Calculated properties

[HSE06] CuS (space group F-43m): cell volume per atom = 17.4 Å^3/atom [experiment: CuS (P63/mmc): volume 17.01 Å³/atom (diffraction)]
[HSE06] Ti2Pt3Cu3 (space group R32), (10-10) surface plane, t_film = 10.1 Å: average DOS within approximately ±0.2 eV of the Fermi level = 0.373 states/eV per atom
[HSE06] YCu2Zn3 (space group P6/mmm), Ti_Y center, sublattice concentration 1/6: substitution energy E_sub = 2.05 eV
[PBEsol] Ge2PtSe2Te2, Ga_Ge center in a sheet, sublattice concentration 1/10 (remark: doubtful): total magnetic moment per cell = 0.372 μ_B, largest on-site spin moment = 0.021 μ_B
[PBEsol] V2AlF9 (space group P-3m1), Mn_V center, sublattice concentration 1/6: average DOS within approximately ±0.4 eV of the Fermi level = 0.443 states/eV per atom, spin polarisation near the Fermi level = 100 %, total magnetic moment per cell = 14 μ_B, largest on-site spin moment = 4.112 μ_B
[SevenNet-0+D3(BJ) (machine-learned potential)] Sb4SeTe5 (space group R3m), As_Se center, sublattice concentration 1/4: substitution energy E_sub = 0.66 eV
[r2SCAN] VPd3 (space group Pm-3m), (1 1 1) surface plane, t_film = 8.9 Å: mean distance to the closest neighbouring atom = 2.637 Å, film thickness measured between the outermost atomic centers = 6.729 Å, minimum nearest-neighbour distance = 2.622 Å
[HSE06] β-MgMoO4, W_Mo center (site 2 of 2), sublattice concentration 1/4: calculated max. energy gap near EF = 5.440 eV, calculated E_LUMO − E_HOMO = 5.440 eV [experiment: undoped MgMoO4 (C2/m): band gap 4.97 eV (single crystal, optical absorption edge)]